DFT results

Ga4NP2As [R3m]
functional: PBE
E_f: -0.22 eV per atom

PtPdNi2Ge4 [Pm], -1% biaxial strain in the (001) plane
functional: PBEsol
E_strained − E_unstrained: 2.170 meV per atom
⟨σ_∥⟩ (tension positive): -2.321 GPa

nickel monoaluminide (NiAl) [R3̄m], initial space group C2/m
functional: PBE
volume per atom: 12.6 A^3/atom
experiment: NiAl (Pm-3m): volume 11.96 Å³/atom (diffraction)

C1 N1 Nb1 Zr1 [P4/mmm], uniaxial strain ε = -0.5% along [100]
functional: LDA
density of states at the Fermi level: 0.346 states/eV per atom
mean Fermi speed: 7.975 10⁵ m/s
E_strained − E_unstrained: 0.400 meV per atom
uniaxial stress (tension positive): -2.225 GPa

4H-carborundum, under 10 GPa pressure
functional: PBEsol+D3(BJ)
remark: without LO-TO splitting
maximum zone-center phonon frequency (no LO-TO splitting): 966 cm^-1
experiment: SiC (3-layer polytype, F-43m) at ambient pressure: highest zone-centre phonon 795 cm⁻¹ (Raman)

GePbC2 [R3m]
functional: LDA
density of states N(E) averaged over approximately E_F ± 0.2 eV: 0.360 states/eV per atom
mean Fermi speed: 4.895 10⁵ m/s

tin tetrafluoride (SnF₄) [I4/mmm], +1.6% (001) biaxial strain
functional: HSE06@PBE
calculated smallest valence-to-conduction band gap at the same k-point: 5.656 eV

C2 Na2 Pd1 [P3̄m1], -2% (0001) biaxial strain
functional: PBE
volume per atom: 17.8 A^3/atom

Mn2 Mo1 Ru4 Zr1 [R3̄m], -1.5% (0001) biaxial strain
functional: PBEsol
density of states N(E) averaged over approximately E_F ± 0.2 eV: 0.735 states/eV per atom
spin polarisation of the electronic states near the Fermi level: 55.80 %
maximum site-projected spin moment: 3.211 Bohr magnetons
E_strained − E_unstrained: 9.398 meV per atom
⟨σ_∥⟩ (tension positive): -6.637 GPa

Cu1 Ni1 Zn2 [Pmmm], +1.2% (010) biaxial strain
functional: PBEsol
density of states N(E) averaged over approximately E_F ± 0.2 eV: 0.411 states/eV per atom
mean Fermi speed: 6.624 10⁵ m/s

wurtzite zinc(II) sulfide [P6₃mc]
functional: r2SCAN
hole effective mass m_h* harmonically averaged over directions: 0.478 m₀
melting temperature: 1804 K
experiment: hole mass 0.49 m_e (in the basal plane, top); ZnS (phase not stated): melting point 1850 °C (Ag- or Cu-activated phosphor)

Pt5 Sr2 Zn5 [Amm2]
functional: PET-OMAD-S (machine-learned potential)
E_f: -0.62 eV per atom